DFT (PBEsol) run on KLaCl₄ in P4/mmm, tetragonal finished: calculated smallest direct gap = 3.747 eV
evGW@r²SCAN run on GaSbO4 in C2/m, +2.25% shear strain between [010] and [001] finished: calculated smallest direct gap = 4.570 eV
HSE06+D3(BJ) run on sulfur in P2₁/c, monoclinic finished: calculated smallest direct gap = 3.388 eV
HSE06+D3(BJ) run on SbI₂ in C2/m, monoclinic finished: calculated smallest direct gap = 0.989 eV
HSE06 hybrid DFT run on strontium oxide in P6₃/mmc, hexagonal finished: calculated smallest direct gap = 4.511 eV, median energy of the optical transitions = 10.01 eV [experiment: SrO (phase not stated): smallest direct gap = 5.79 eV (2 K, at X)]
DFT-LDA run on carbon ditelluride in Pbcn, orthorhombic, +1.2% biaxial strain in the (001) plane finished: calculated smallest direct gap = 1.175 eV
HSE06 hybrid DFT run on Ba₄Au₂BiP in Pmmm, orthorhombic, +3.38% shear strain between [001] and [010] finished: calculated smallest direct gap = 0.924 eV, energy relative to the unstrained cell = 1.963 meV/atom, shear stress = 0.562 GPa
HSE06 hybrid DFT run on ordered In₀.₂Ga₀.₈P in Cm, monoclinic finished: calculated smallest direct gap = 2.373 eV
HSE06 hybrid DFT run on SrPbO3 in R-3c, on the lattice of SrTiO3 finished: calculated smallest direct gap = 2.664 eV [experiment: unstrained SrPbO3 (Pnma): band gap = 1.76 eV (optical)]
HSE06 hybrid DFT run on Ga3PAsSb in P3m1, -2% uniaxial strain along [0001] finished: calculated smallest direct gap = 0.363 eV
HSE06 hybrid DFT run on ordered Hg₀.₅Cd₀.₅S₀.₇₅Se₀.₂₅ in Pmm2, orthorhombic finished: calculated smallest direct gap = 0.999 eV, median energy of the optical transitions = 5.887 eV
HSE06 hybrid DFT run on BaSrAgBi in F-43m, cubic, -1% biaxial strain in the (111) plane finished: calculated smallest direct gap = 0.567 eV, energy relative to the unstrained cell = 1.392 meV/atom, mean in-plane stress, positive in tension = -0.583 GPa
DD-r²SCANH run on C20H16Br2 in P-1, at 1.5 GPa finished: calculated smallest direct gap = 5.432 eV
r²SCANh run on RaBi₂O₆ in P-31m, trigonal, on the lattice of RaSb2O6 finished: calculated smallest direct gap = 3.366 eV
TPSSh run on BaZn₂As₂ in P-3m1, trigonal, -1% biaxial strain in the (0001) plane finished: calculated smallest direct gap = 1.014 eV, median energy of the optical transitions = 3.984 eV
PBEsol+SOC run on Cs3TcO4 in I-42m finished: calculated smallest direct gap = 1.081 eV